Simulation summary

## KMgRbSe$_4$Zn$_2$ (Cm, no. 8)
DFT-LDA results
remark: doubtful
hole effective mass (harmonic mean over directions): 0.907 m0

## In3AlN4 (Pm)
r²SCAN results
theoretical lowest direct bandgap: 0.729 eV

## gold bismuth fluoride Au$_5$BiF$_8$ (C2/m, no. 12)
HSE results
theoretical E$_g$: 1.72 eV

## 3R-indium(II) selenide, +4.5% shear deformation between [1$\bar{1}$00] and [0001]
HSE06+D3 results
mean nearest-neighbor separation: 2.637 angstrom
shortest In–neighbor distance in the first coordination shell: 2.636 angstrom
longest In bond length in the first coordination shell: 2.787 angstrom

## silver antimony disulfide (Pnma, no. 62)
r2SCAN+D3(BJ) results
wavenumber of the lowest-lying optical phonon at the Brillouin zone centre (negative if imaginary): 11.34 cm-1

## Cs$_2$PbSSe$_3$Zn$_2$ (Cm, no. 8)
HSE results
remark: without LO-TO splitting
highest phonon wavenumber at q = 0 (without LO–TO splitting): 243 cm-1

## LaW2Al4 (I4/mmm)
r²SCAN results
density ρ: 8.110 g cm⁻³
mean nearest-neighbor separation: 2.704 angstrom
cell parameter a: 6.839 angstrom
length of lattice vector c: 5.380 angstrom
mean distance between the tungsten site and the 10 closest atoms: 2.794 angstrom

## ZrTiMoCu intermetallic (F$\bar{4}$3m, no. 216)
MS-PBEl results
average DOS within approximately ±0.2 eV of the Fermi level: 0.750 states/eV per atom
average Fermi velocity: 3.740 10⁵ m/s

## lutetium tungsten fluoride LuWF$_6$ (Fm$\bar{3}$m, no. 225)
GGA-PBEsol results
Poisson's ratio ν$_H$ in the Hill approximation: 0.381

## scandium oxide Sc$_2$O (P6$_3$mc, no. 186)
MACE-MPA-0 (machine-learned potential) results
wavenumber of the lowest-lying optical phonon at the Brillouin zone centre (negative if imaginary): 68.03 cm-1

## PbS$_2$Se$_2$Sn$_2$Zn (Cm, no. 8)
r²SCAN results
one-third of the trace of the high-frequency dielectric tensor: 9.770
long-wavelength index of refraction (isotropic average): 3.126

## strontium palladium arsenide SrPdAs (P6$_3$/mmc, no. 194)
PET-OMAD-S (machine-learned potential) results
remark: without LO-TO splitting
highest phonon wavenumber at q = 0 (without LO–TO splitting): 232 cm-1

## Zn6SeSTe4 (#23), (010) plane strained biaxially by -1.6%
RS-DDH results
theoretical lowest direct bandgap: 1.059 eV

## Ag$_4$AlIn$_3$Mg$_2$Sr$_2$ (Cm, no. 8)
r²SCAN results
enthalpy of formation: -0.30 eV per atom

## As2OSeS (#1), -2.4% biaxial (010) strain at constant perpendicular cell length
PET-MAD-S 1.6+D3(BJ) (machine-learned potential) results
wavenumber of the lowest-lying optical phonon at the Brillouin zone centre (negative if imaginary): 46.62 cm-1

## LiRbNa2S2 (P4mm)
r²SCAN results
average electron effective mass: 0.35 m0

## GdCuMnGe2 (I-4m2)
HSE results
volume: 18.2 Å^3/atom

## ZrSiC2 (P3m1), +1.2% biaxial strain in the (0001) plane
HSE results
theoretical lowest direct bandgap: 1.637 eV

## AlCu intermetallic (P6/mmm, no. 191), uniaxial strain ∥ [1$\bar{1}$00]: +2.4%, transverse dimensions constant
TM results
remark: doubtful
elastic strain energy: 2.423 meV per atom

## Y$_2$RhAuAl$_4$ intermetallic (Amm2, no. 38)
HSE results
average DOS within approximately ±0.2 eV of the Fermi level: 0.328 states/eV per atom

## nickel ditelluride (Pnnm, no. 58)
r²SCAN results
wavenumber of the lowest-lying optical phonon at the Brillouin zone centre (negative if imaginary): 65.29 cm-1

## moncheite (platinum ditelluride)
optB86b-vdW results
volume: 25.0 Å^3/atom
experiment: volume 24.43 Å³/atom (diffraction)

## ZrCuGa intermetallic (F$\bar{4}$3m, no. 216)
HSE results
remark: doubtful: it includes the strain energy of another functional's geometry
enthalpy of formation: -0.41 eV per atom

## Mo$_6$IrCu intermetallic (P4/mmm, no. 123)
GGA-PBEsol results
volume: 14.6 Å^3/atom

## magnesium platinum silver boride Mg$_2$Pt$_4$Ag$_2$B (I4/mmm, no. 139)
GGA-PBEsol results
bulk modulus B$_0$: 166 GPa

## Pb4CdTe5 (R-3m)
HSE results
theoretical lowest direct bandgap: 1.114 eV

## lanthanum silver oxide LaAgO$_3$ (Ama2, no. 40)
DFT-LDA results
volume: 14.2 Å^3/atom

## Ta4Cr (R-3m)
OFR2 results
average DOS within approximately ±0.2 eV of the Fermi level: 1.108 states/eV per atom

## gallium aluminum arsenide GaAlAs$_2$ (P3m1, no. 156), (0001) biaxial strain, ε$_∥$ = +1.5%, ε$_⊥$ = 0
TASK results
theoretical lowest direct bandgap: 1.543 eV

## AlAsIn$_5$Sb$_5$ (P3m1, no. 156)
PET-OMAD-S (machine-learned potential) results
bulk modulus B$_0$: 46 GPa

## CGa$_3$GeN$_3$ (Pm, no. 6)
r²SCAN results
density ρ: 6.051 g cm⁻³
mean nearest-neighbor separation: 1.932 angstrom
cell parameter a: 5.216 angstrom
cell length b: 3.195 angstrom
length of lattice vector c: 5.531 angstrom
β (conventional cell): 90.13 deg

## yttrium scandium aluminum nitride YSc$_5$AlN$_7$ (R3m, no. 160), under uniaxial strain of -1% in the [1$\bar{1}$00] direction
HSE results
volume: 11.2 Å^3/atom